Simulation summary

CrSe3Si (R-3) by r2SCAN+rVV10 => largest atomic magnetic moment 2.91 μ_B, net magnetization 0.00 T, lowest energy among non-FM spin configurations, referenced to FM -5 meV per magnetic atom
La3Ga5SnO14 (P321) by r2SCANh => theoretical electronic band gap 5.0 eV [experiment: band gap = 4.6 eV (UV-vis absorption edge)]
B4Cr3LaO12 (R32) by r2SCAN+U => maximum longitudinal piezoelectric coefficient d33 7.1 pC/N, piezoelectric coefficient e33 along the direction of its maximum 0.77 C m⁻², maximum effective transverse piezoelectric coefficient e31,f 1.34 C m⁻², dh 0.0 pC/N, max. piezoelectric shear coefficient d_shear 17.0 pC/N
BeTe (F-43m) by r2SCAN => phononic thermal conductivity κph parallel to the crystallographic a axis at room temperature from the BTE at the r2SCAN level 77.26 W/m-K, b-axis κl at room temperature obtained by solving the BTE with the r²SCAN functional 77.26 W/m-K, r2SCAN BTE lattice thermal conductivity along c at room temperature 77.26 W/m-K, MFP below which phonons contribute 50% of κ_lat at room temperature (r²SCAN, BTE) 162.7 nm, mean κ_lat at room temperature with no phonon–isotope scattering (r2SCAN phonon BTE) 153.05 W/m-K, Γ_4ph/Γ_total of heat-carrying phonons at room temperature (r2SCAN, BTE) 10.1 %